## K4NaCl5 (C2/m), (100) surface, 19.1 Å film
HSE06 results
CBM depth below vacuum: 1.07 eV

## BiSbTe2Se (R3m, No. 160), 2D sheet, 1L
r2SCAN+D3(BJ) results
remark: doubtful
CBM depth below vacuum: 4.63 eV

## CdGeP2 (R3m)
PBEsol results
average volume per atom: 22.8 Å3/atom
experiment: CdGeP2 (I-42d): volume 22.15 Å³/atom (diffraction)

## rock-salt InN (Fm-3m)
PBE results
modulus of rigidity (Hill average): 94.87 GPa
Young's modulus (Voigt–Reuss–Hill average): 237.4 GPa
C11: 250.2 GPa
C12: 113.5 GPa
C44: 118.2 GPa
Poisson's ratio νH in the Hill approximation: 0.251